## Lu2Se3 in Pnma
r2SCAN meta-GGA results
volume: 23.3 Å³ per atom

## PrBiTe in P4/nmm
r2SCAN meta-GGA results
volume: 32.2 Å³ per atom

## RbScCl3 in Imma
r2SCAN+rVV10 results
volume: 26.3 Å³ per atom

## defect stannite ZnIn2Se4 in I-42m
r2SCAN meta-GGA results
volume: 27.6 Å³ per atom
measured: ZnIn2Se4 (I-4): volume = 26.60 Å³/atom (diffraction)

## AlMoO4 in P-421m
r2SCAN+U results
volume: 10.1 Å³ per atom

## BaP2O6 in P1
r2SCAN meta-GGA results
volume: 15.2 Å³ per atom
measured: BaP2O6 (P212121): volume = 13.95 Å³/atom (293 K, diffraction)

## pyrochlore Lu2V2O7
r2SCAN+U+rVV10 results
volume: 11.0 Å³ per atom

## Pr2CoAlO6 in C2/m
r2SCAN meta-GGA results
volume: 10.8 Å³ per atom

## BaIrP in P2_13
r2SCAN+rVV10 results
volume: 22.6 Å³ per atom

## Cs5Nb2S4Cl9 in Immm
r2SCAN+rVV10 results
volume: 30.1 Å³ per atom

## TlOH in R-3m
rev-vdW-DF2 results
volume: 17.7 Å³ per atom

## Sr3Ga2O5(OH)2·2H2O in C2, without spin polarization
r2SCAN+rVV10 results
volume: 10.6 Å³ per atom

## BaHg2Pb2 in I4/mmm
r2SCAN meta-GGA results
volume: 32.7 Å³ per atom

## VP2O7 in Fdd2
r2SCAN+U results
volume: 12.8 Å³ per atom
measured: VP2O7 (P21): volume = 12.38 Å³/atom (diffraction)

## CrO in C2
r2SCAN+U results
volume: 10.9 Å³ per atom

## Zn2(PO4)(OH) in P-1
r2SCAN+D4 results
volume: 10.6 Å³ per atom
measured: volume = 10.82 Å³/atom (diffraction)

## ScFe3Co2 in P6/mmm
DFT (PBE) results
volume: 13.4 Å³ per atom

## KCaBi in P4/nmm
vdW-DF-cx results
volume: 39.8 Å³ per atom

## YRh2GaB in Cmcm
r2SCAN meta-GGA results
volume: 16.1 Å³ per atom

## Ca2MgTeO6 in C2/m
r2SCAN meta-GGA results
volume: 11.7 Å³ per atom

## Ti3Mo3Os2 in R32
r2SCAN meta-GGA results
volume: 15.3 Å³ per atom

## VMo3O6 in Pc
r2SCAN meta-GGA results
volume: 10.6 Å³ per atom

## MnPd3N in Pm-3m
DFT (PBE) results
volume: 14.2 Å³ per atom

## ScVFeSi2 in C2/m
r2SCAN meta-GGA results
volume: 14.7 Å³ per atom